{"formula": "Hf2SSeTe2", "sg": "Pmm2", "case": "at 0.5 GPa", "xc": "MACE-MPA-0 (machine-learned potential)", "volume [Å³/atom]": 29}
{"formula": "Al₄Co₂RhRu", "sg": "I4/mmm, no. 139", "case": "+1.5% biaxial strain in the (001) plane", "xc": "r²SCAN", "remark": "doubtful: the average over energy may be far from the value at the Fermi level itself, and can even change the other way", "density of states within about 0.2 eV of the Fermi level [states/eV per atom]": 0.249}
{"formula": "CSiWZr", "sg": "R3m, no. 160", "xc": "r²SCAN", "density of states within about 0.2 eV of the Fermi level [states/eV per atom]": 0.252, "mean Fermi velocity [10⁵ m/s]": 3.237}
{"formula": "Bi₃Cd₄Na", "sg": "P4/mmm, no. 123", "xc": "HSE06", "theoretical band gap [eV]": 0.0}
{"formula": "kesterite Ag₂CdSe₄Sn", "xc": "PBEsol", "theoretical band gap [eV]": 0.0}
{"formula": "Cs₂I₆LiY", "sg": "Fm3̄m, no. 225", "xc": "HSE06", "volume [Å³/atom]": 43}
{"formula": "Al₄Se₈Sn", "sg": "R3m, no. 160", "xc": "PET-MAD-S 1.6 (machine-learned potential)", "elastic constant C44 [GPa]": 22.20, "Poisson's ratio (Hill average)": 0.306, "longitudinal speed of sound in a polycrystal [km/s]": 4.403, "transverse speed of sound in a polycrystal [km/s]": 2.326, "elastic Debye temperature [K]": 272.2}
{"formula": "CsCl-type CsBr", "sg": "Pm-3m", "xc": "HSE06", "theoretical smallest direct gap [eV]": 5.518, "measured": "band gap 7.3 eV"}